Calculated properties

| Compound | Symmetry | observed | Functional | Bulk modulus [GPa] |
|---|---|---|---|---|
| BiSc4Te3 | #160 | - | r²SCAN+rVV10 | 68 |
| ZrW7 | #123 | - | r²SCAN | 278 |
| TlPt2S3 | #164 | - | r²SCAN | 35 |
| Zr3GaC | #221 | - | r²SCAN | 143 |
| η-carbide-type Zr4Pd2O | - | - | GGA-PBEsol | 163 |
| LaGeBO5 | #144 | - | r²SCAN | 143 |
| RuZn | #129 | - | r²SCAN | 178 |
| CaGeO3 perovskite | #62 | bulk modulus 194 GPa (orthorhombic perovskite, single crystal, high-pressure single-crystal X-ray diffraction) | r²SCAN | 199 |
| orthorhombic perovskite SrHfO3 | #62 | - | r²SCAN | 167 |
| Ti2Be2Ga | #127 | - | r²SCAN | 132 |
| MgVO3 | #63 | - | r²SCAN+U | 120 |
| MoOF3 | #63 | - | r²SCAN | 63 |
| ordered In0.75Al1.25O3 | #230 | - | r²SCAN | 184 |
| Ce2Ir3Al9 | #63 | - | r²SCAN | 127 |
| Cu2TiSe3 | C2/m | - | r²SCAN | 55 |
| NaMnCl4 | C2/c | - | r²SCAN+rVV10 | 17 |